NbWCSi in No. 25; r²SCAN; average volume per atom 14 Å³ per atom
β-quartz GeO2 in P6222; LDA; average volume per atom 16 Å³ per atom [experiment: GeO2 (P42/mnm): volume 9.21 Å³/atom (diffraction)]
ordered GaTe0.5Se0.5 in No. 156, +1.6% uniaxial strain along [11-20]; MACE-MPA-0+D3(BJ) (machine-learned potential); average volume per atom 27 Å³ per atom
FeB-type HfSi in Pnma; GGA-PBEsol; average volume per atom 17 Å³ per atom [experiment: volume 16.97 Å³/atom (diffraction)]
Al4PSb3 in Pmm2, -1% biaxial strain in the (001) plane; GGA-PBE; average volume per atom 27 Å³ per atom
ordered ZnSe0.5Te0.5 in No. 115; MACE-MPA-0 (machine-learned potential); average volume per atom 27 Å³ per atom
CoNiGeSi in No. 4, -1.6% biaxial strain in the (001) plane; SevenNet-l3i5 (machine-learned potential); average volume per atom 12 Å³ per atom
Zr2TiPtSi4 in Pm, +1% biaxial strain in the (100) plane; r²SCAN; average volume per atom 16 Å³ per atom
tantalum disulfide in No. 205; SevenNet-0 (machine-learned potential); average volume per atom 19 Å³ per atom [experiment: TaS2 (Fmm2): volume 35.06 Å³/atom (diffraction)]
Bi3AsSe2S in No. 8, at 8 GPa; PET-OMat-S (machine-learned potential); average volume per atom 24 Å³ per atom
Ga2NP in No. 156, -3% biaxial strain in the (0001) plane; GGA-PBE; average volume per atom 15 Å³ per atom
WCr3O8 in No. 65; GGA-PBEsol; average volume per atom 10 Å³ per atom
SrCaCo2O5 in No. 47, -2.4% biaxial strain in the (001) plane; MACE-MPA-0 (machine-learned potential); average volume per atom 12 Å³ per atom
WMoN2 in Imm2, +0.5% uniaxial strain along [010]; GGA-PBEsol; average volume per atom 10 Å³ per atom
FeCoB in No. 38, -1.5% uniaxial strain along [100]; PET-OMat-S (machine-learned potential); average volume per atom 9 Å³ per atom
aluminum antimonate in No. 152, -1.5% biaxial strain in the (0001) plane; GGA-PBE; average volume per atom 16 Å³ per atom
WMo2N3 in No. 8; GGA-PBEsol; average volume per atom 10 Å³ per atom
wurtzite CdSe in P63mc, -2% uniaxial strain along [0001]; GGA-PBE; average volume per atom 30 Å³ per atom [experiment: unstrained CdSe (P63mc): volume 28.05 Å³/atom (diffraction)]
NiAl2 in No. 164; LDA; average volume per atom 13 Å³ per atom
cubic gallium arsenide, +2.4% biaxial strain in the (110) plane; GGA-PBE; average volume per atom 25 Å³ per atom [experiment: unstrained GaAs (F-43m): volume 22.59 Å³/atom (diffraction)]
SnSi3CGe3 in No. 8; MACE-MPA-0 (machine-learned potential); average volume per atom 20 Å³ per atom
Bi2O3 in R-3c; r²SCAN; average volume per atom 16 Å³ per atom [experiment: Bi2O3 (P-421c): volume 16.88 Å³/atom (diffraction)]
ordered Zr0.75Ti0.25Zn2 in No. 160, +2.25% uniaxial strain along [0001]; GGA-PBEsol; average volume per atom 16 Å³ per atom
Ti2TaNi2PdGe3 in No. 38, +1.5% biaxial strain in the (001) plane; GGA-PBEsol; average volume per atom 14 Å³ per atom